{"compound": "NaAgS", "space_group": "C2/m, no. 12", "method": "HSE06", "calculated band gap E_g [eV]": 1.51}
{"compound": "matlockite-type calcium bromide fluoride", "method": "HSE06", "calculated band gap E_g [eV]": 6.51}
{"compound": "Ni5Ga2Te4", "space_group": "P-3m1", "method": "r2SCAN+rVV10", "calculated band gap E_g [eV]": 0.00}
{"compound": "K3BAs2", "space_group": "C2/c, no. 15", "method": "HSE06", "calculated band gap E_g [eV]": 2.11}
{"compound": "BeAl2C2", "space_group": "P-3m1, no. 164", "method": "r2SCAN", "calculated band gap E_g [eV]": 1.36}
{"compound": "NaGdO2", "space_group": "R-3m", "method": "r2SCAN", "calculated band gap E_g [eV]": 4.60}
{"compound": "LuAuS2", "space_group": "R-3m, no. 166", "method": "an optimally tuned hybrid with spin-orbit coupling", "calculated band gap E_g [eV]": 3.18}
{"compound": "CrTcAl2", "space_group": "Fm-3m, no. 225", "method": "r2SCAN", "calculated band gap E_g [eV]": 0.00}
{"compound": "molybdenum ditelluride", "space_group": "P31m, no. 157", "expt.": "MoTe2 (2H, P63/mmc): band gap = 0.88 eV (300 K, infrared measurement at ambient conditions)", "method": "HSE06", "calculated band gap E_g [eV]": 0.00}
{"compound": "Ag2Pd3O8", "space_group": "C2/m", "method": "r2SCAN", "calculated band gap E_g [eV]": 0.00}
{"compound": "vacancy-ordered double perovskite Rb2HfCl6", "space_group": "Fm-3m", "method": "r2SCAN0", "calculated band gap E_g [eV]": 6.55}
{"compound": "Li2SrCaH6", "space_group": "Fm-3m", "method": "HSE06", "calculated band gap E_g [eV]": 2.49}